| crystal | symmetry | theory | remark | result | observed |
|---|---|---|---|---|---|
| manganese palladium sulfide (MnPdS₂) | R3̄m, no. 166 | MACE-MPA-0 (machine-learned potential) | - | Voigt–Reuss–Hill shear modulus 28.64 GPa; Young's modulus (Voigt–Reuss–Hill average) 77.10 GPa; C11 100.3 GPa; C12 40.63 GPa; C13 72.93 GPa; C33 293.4 GPa | - |
| calcium gold tin germanide (Ca₃AuSn₃Ge₂) | P6̄2m, no. 189 | PET-OMAD-S (machine-learned potential) | - | Voigt–Reuss–Hill shear modulus 20.88 GPa; Young's modulus (Voigt–Reuss–Hill average) 55.59 GPa; C11 84.22 GPa; C12 49.06 GPa; C13 33.86 GPa; C33 92.06 GPa | - |
| Ba₃NiRu₂Ir₃As₆ | F222, no. 22 | PET-OMat-S (machine-learned potential) | - | Voigt–Reuss–Hill shear modulus 36.52 GPa; Young's modulus (Voigt–Reuss–Hill average) 94.48 GPa; highest phonon frequency at q = 0 for the cell used in the calculation 256.8 1/cm; mixing enthalpy with respect to I4̄m2 BaRuIrAs₂ and I4̄m2 BaNiIrAs₂ -3.493 meV per atom; Hill-averaged Poisson ratio 0.294; speed of sound (longitudinal, polycrystalline) 3.800 km s⁻¹ | - |
| zirconium titanium molybdenum germanide (ZrTi₂MoGe₂) | P4mm, no. 99 | PET-MAD-S 1.6 (machine-learned potential) | - | Voigt–Reuss–Hill shear modulus 55.55 GPa; Young's modulus (Voigt–Reuss–Hill average) 146.8 GPa; C11 173.8 GPa; C12 134.9 GPa; C13 90.16 GPa; C33 261.3 GPa | - |
| La2GaAl5 | Amm2 | PBEsol | - | Voigt–Reuss–Hill shear modulus 40.79 GPa; Young's modulus (Voigt–Reuss–Hill average) 102.1 GPa; Hill-averaged Poisson ratio 0.251; speed of sound (longitudinal, polycrystalline) 5.135 km s⁻¹; polycrystalline shear wave velocity 2.960 km s⁻¹; Debye temperature from elastic constants 351.9 K | - |
| Tl2Cu2HfSe4 | C2/m | PBEsol | - | Voigt–Reuss–Hill shear modulus 21.59 GPa; Young's modulus (Voigt–Reuss–Hill average) 56.03 GPa; Hill-averaged Poisson ratio 0.297; speed of sound (longitudinal, polycrystalline) 2.969 km s⁻¹; polycrystalline shear wave velocity 1.595 km s⁻¹; Debye temperature from elastic constants 188.1 K | - |
| MgPd6Ag5 | Cmmm | EAM (force field) | doubtful: it relaxed to a cell whose proportions differ from the given one's by over 8% | Voigt–Reuss–Hill shear modulus 35.82 GPa; Young's modulus (Voigt–Reuss–Hill average) 98.34 GPa; Hill-averaged Poisson ratio 0.373; speed of sound (longitudinal, polycrystalline) 4.122 km s⁻¹; polycrystalline shear wave velocity 1.857 km s⁻¹; Debye temperature from elastic constants 247.4 K | - |
| ordered Sc₀.₂In₀.₆Ga₀.₂N | R3m, no. 160 | PET-OMat-S (machine-learned potential) | - | Voigt–Reuss–Hill shear modulus 56.72 GPa; Young's modulus (Voigt–Reuss–Hill average) 148.3 GPa; C11 219.8 GPa; C12 88.31 GPa; C13 72.68 GPa; C33 249.2 GPa | - |
| potassium bromide (KBr) | R3m, no. 160 | PET-OMAD-S+D3(BJ) (machine-learned potential) | - | Voigt–Reuss–Hill shear modulus 7.58 GPa; Young's modulus (Voigt–Reuss–Hill average) 20.02 GPa; Hill-averaged Poisson ratio 0.320; speed of sound (longitudinal, polycrystalline) 3.092 km s⁻¹; polycrystalline shear wave velocity 1.592 km s⁻¹; Debye temperature from elastic constants 165.4 K | KBr (Fm-3m): longitudinal speed of sound 3.075 km/s (isotropic speed), transverse speed of sound 1.695 km/s (isotropic speed), Debye temperature 174 K (near absolute zero); KBr (cubic, Fm-3m): Young's modulus 26.9 GPa (single crystal); KBr (rock salt, Fm-3m): Poisson's ratio 0.275 (300 K, Hill average of single-crystal constants, ultrasonic pulse); KBr (rocksalt, Fm-3m): shear modulus 7.2 GPa |
| Ti₂N₂O | Cmc2₁, no. 36 | PBEsol | - | Voigt–Reuss–Hill shear modulus 28.02 GPa; Young's modulus (Voigt–Reuss–Hill average) 77.07 GPa; Hill-averaged Poisson ratio 0.376; speed of sound (longitudinal, polycrystalline) 7.012 km s⁻¹; polycrystalline shear wave velocity 3.131 km s⁻¹ | - |
| barium zirconium oxide (BaZrO₃) | I4/mcm, no. 140 | CHGNet 0.3.0 (machine-learned potential) | doubtful | Voigt–Reuss–Hill shear modulus 70.84 GPa; Young's modulus (Voigt–Reuss–Hill average) 184.0 GPa; C11 244.1 GPa; C12 135.3 GPa; C13 82.65 GPa; C33 282.1 GPa | BaZrO3 (Pm-3m): Young's modulus 240.5 GPa (polycrystal, 96% dense, 298 K); BaZrO3 (cubic perovskite, Pm-3m): shear modulus 103 GPa |
| zirconium boride (Zr₂B) | C2/m, no. 12 | SevenNet-l3i5 (machine-learned potential) | - | Voigt–Reuss–Hill shear modulus 51.07 GPa; Young's modulus (Voigt–Reuss–Hill average) 134.4 GPa; Hill-averaged Poisson ratio 0.317; speed of sound (longitudinal, polycrystalline) 5.525 km s⁻¹; polycrystalline shear wave velocity 2.863 km s⁻¹; Debye temperature from elastic constants 369.8 K | - |